## TaPd4 [#87]
HSE06 results
theoretical band gap: 0.00 eV

## Cs2TlVSe4 [I-42m], at 0.5 GPa
PBEsol results
ε(0): 12.2

## YPtZnAl2 [#107]
PET-MAD-S 1.6 (machine-learned potential) results
remark: without LO-TO splitting
ω_max(Γ): 335 1/cm

## CsNa2CuS2 [I4/mmm]
r2SCAN results
unit cell dimension a: 4.957 Å
unit cell dimension c: 13.57 Å
theoretical density: 3.054 g/cm³
mean NN distance: 2.569 Å
Cs–neighbour distance averaged over the 4 closest atoms: 3.505 Å

## Hf2Ta2CN [#65]
HSE06 results
formation energy from the elements: -0.85 eV/atom

## CeScSi [I4/mmm], -3% biaxial strain in the (001) plane
HSE06 results
mean density of states in a window of roughly ±0.2 eV centred on EF: 0.334 states/eV per atom
spin polarization P close to the Fermi level: 33.90 %
highest spin magnetic moment among all atomic sites: 1.223 μ_B
experiment: unstrained CeScSi (P-1): ordered moment = 1.51 μB (for Ce, 1.5 K, neutron powder diffraction)

## N [C2221], at 1 GPa
DD-RSH-CAM results
theoretical minimum vertical band gap: 14.95 eV
experiment: N2 (Pa-3): optical gap = 8.5 eV (film, 6 K, VUV absorption)

## V5Pt [#12]
PBEsol results
mean density of states in a window of roughly ±0.2 eV centred on EF: 0.760 states/eV per atom
GH: 84.39 GPa
E_VRH: 225.1 GPa
VRH Poisson's ratio: 0.334
vL (polycrystal): 5.982 km/s
transverse wave speed cT in a polycrystalline solid: 2.989 km/s

## Sr3PbO4 [#221]
HSE06 results
electron band mass: 0.33 mₑ

## Mn3Ge [#139]
LDA results
remark: not the ground state
mean density of states in a window of roughly ±0.2 eV centred on EF: 1.109 states/eV per atom
average vF: 2.147 10⁵ m/s
spin polarization P close to the Fermi level: 8.85 %
highest spin magnetic moment among all atomic sites: 1.474 μ_B
experiment: ordered moment = 3.4 μB (D0_22, for Mn, 298 K, composition Mn3.4Ge, site I)

## NbAg2Cu [#123]
PBEsol results
magnetic moment per atom: 0.30 Bohr magnetons per atom

## ZrNiSi2 [#129]
HSE06 results
mean density of states in a window of roughly ±0.2 eV centred on EF: 0.434 states/eV per atom
GH: 86.44 GPa
E_VRH: 216.0 GPa
elastic stiffness constant C11: 249.3 GPa
elastic stiffness constant C12: 88.91 GPa
elastic stiffness constant C13: 106.4 GPa

## In2Al2PSbAs2 [#6]
HSE06 results
highest zone-center phonon frequency of the computed cell: 387.6 1/cm
ΔE_mix vs. Pmm2 In2Al2PAs3 and Pmm2 In2Al2PSb3: 18.11 meV atom⁻¹

## Ba3InO [#221]
SevenNet-0 (machine-learned potential) results
vL (polycrystal): 3.431 km/s
transverse wave speed cT in a polycrystalline solid: 1.693 km/s
Debye temperature ΘD from the average sound velocity: 174.6 K

## AlB2-type ScZn2
PBEsol results
volume per atom: 16.7 A^3/atom

## Ti2Pt2NiCuAl2 [#115]
SevenNet-l3i5 (machine-learned potential) results
remark: doubtful: it relaxed to a cell whose proportions differ from the given one's by over 8%
formation energy from the elements: -0.77 eV/atom

## Sr2Cu2HfSe5 [#12]
r2SCAN results
volume per atom: 23.4 A^3/atom

## NbAs [I41md], -2.4% biaxial strain in the (100) plane
HISS+SOC results
theoretical band gap: 0.00 eV
experiment: unstrained NbAs (I41md): band gap = 0 eV (metallic, no gap)

## Zn5Se4Te [#119], -2% isotropic strain within the (100) plane
HSE06 results
theoretical band gap: 1.98 eV

## Al2PSb [#115], +2% (110) biaxial strain, out-of-plane dimension fixed
optPBE-vdW results
ΔE vs. the undeformed cell: 8.388 meV atom⁻¹
average in-plane normal stress (+ tensile, − compressive): 2.578 GPa

## Na5BiF8 [C2/m]
r2SCAN results
remark: without LO-TO splitting
ω_max(Γ): 439 1/cm

## CsAuZnTe2 [#67]
PBEsol results
volume per atom: 33.3 A^3/atom

## SnSi3 [#8]
LDA results
lowest Γ-point phonon frequency excluding acoustic modes (imaginary reported as negative): 58.98 1/cm

## ZrNbN2 [#123]
HSE12s results
volume per atom: 11.1 A^3/atom

## Al2AsSb [Pmn21], at 3 GPa
r2SCAN results
longest center-to-vertex distance in the Sb coordination polyhedron: 2.626 Å
volumetric change: -4.185 %

## TaPd [#123]
PET-OMat-S (machine-learned potential) results
GH: 84.73 GPa
E_VRH: 222.9 GPa
elastic stiffness constant C11: 383.3 GPa
elastic stiffness constant C12: 101.4 GPa
elastic stiffness constant C13: 123.2 GPa
elastic stiffness constant C33: 351.4 GPa

## HfTiVInC [Pmmm]
vdW-DF2 results
mean density of states in a window of roughly ±0.4 eV centred on EF: 0.818 states/eV per atom

## Ge2Si [#164], -1.5% isotropic strain within the (0001) plane
PBEsol on HSE06 bands with spin–orbit coupling results
electron drift mobility at 300 K, perpendicular to the strain plane: 1102 cm2/V·s

## L12 TiNi3 [#221]
LDA results
formation energy from the elements: -0.53 eV/atom
experiment: TiNi3 (P63/mmc): formation enthalpy = -140.3 kJ/mol

## NaInTiF6 [#149]
PET-MAD-S 1.6 (machine-learned potential) results
volume per atom: 17.1 A^3/atom

## AlGaN2 [#115], 4/4 superlattice
r2SCAN results
theoretical density: 4.744 g/cm³
mean NN distance: 1.917 Å
unit cell dimension a: 3.139 Å
unit cell dimension c: 17.72 Å
Al–neighbour distance averaged over the 4 closest atoms: 1.898 Å
Ga–neighbour distance averaged over the 4 closest atoms: 1.944 Å

## Ga2Al2PAs3 [#42], -1.5% isotropic strain within the (001) plane
GFN1-xTB (tight binding) results
volume per atom: 22.2 A^3/atom